Formula, Space group, System, experimental value, Method, Result
In4PAs3, P-4m2, -, -, PET-OMat-S (machine-learned potential), atomic volume 29 Å^3/atom
LiIr2Sn, Fm-3m, -, -, r2SCAN+rVV10, D(E) averaged from about 0.2 eV below to about 0.2 eV above EF 0.241 states/eV per atom; avg. Fermi velocity vF 10.41 10⁵ m/s
AlGa2N3, Imm2, at p = 8 GPa, "AlGa2N3 (alloy, P63mc): band gap 4.09 eV (film, photoluminescence peak)", WC, calculated electronic band gap 2.7 eV
Cd5Zn2SSe6, R3m, +1.5% biaxial strain in the (10-10) plane, -, Stillinger-Weber (force field), energy difference ΔE with respect to the unstrained lattice 3.983 meV atom⁻¹; average of the two in-plane principal stresses (tension taken as positive) 1.637 GPa
fluorite-type scandium dihydride, -, -, -, rev-vdW-DF2, D(E) averaged from about 0.2 eV below to about 0.2 eV above EF 0.243 states/eV per atom; avg. Fermi velocity vF 5.444 10⁵ m/s
w-boron nitride, P63mc, [11-20] axis strained uniaxially by -2%, "unstrained BN (wurtzite, P63mc): a = 2.55 Å (300 K), density 3.48 g/cm³ (300 K)", PBEsol, a-axis lattice constant 2.535 Å; c-axis lattice parameter 4.209 Å; ρ 3.558 g/cm^3; nearest-neighbor distance averaged over all atoms 1.543 Å; minimum first-shell coordination distance d_min of N 1.543 Å; distance from nitrogen to the furthest atom in its first coordination sphere 1.575 Å
SmO, P63/mmc, at p = 12 GPa, SmO (Fm-3m) at ambient pressure: volume 15.52 Å³/atom (diffraction), PET-OMat-S (machine-learned potential), atomic volume 17 Å^3/atom
V2WMoTe8, Pmm2, biaxially strained by -0.75% in the (010) plane, -, rev-vdW-DF2, atomic volume 25 Å^3/atom
TiNbCo6, P4/mmm, -, -, r2SCAN, enthalpy of formation -0.1 eV/atom
YAl4BN6, P3m1, at p = 3 GPa, -, LDA, electron effective mass 1.67 mₑ
cubic boron phosphide, -, biaxially strained by +0.75% in the (001) plane, -, r2SCAN+D3(BJ)-ATM, energy difference ΔE with respect to the unstrained lattice 1.648 meV atom⁻¹; average of the two in-plane principal stresses (tension taken as positive) 3.003 GPa
HfTiTa2Si8, Pm, -1.2% biaxial strain in the (001) plane, -, r2SCAN, a-axis lattice constant 7.050 Å; b lattice parameter 3.542 Å; c-axis lattice parameter 7.332 Å; ρ 7.595 g/cm^3; nearest-neighbor distance averaged over all atoms 2.494 Å; minimum first-shell coordination distance d_min of Ti 2.550 Å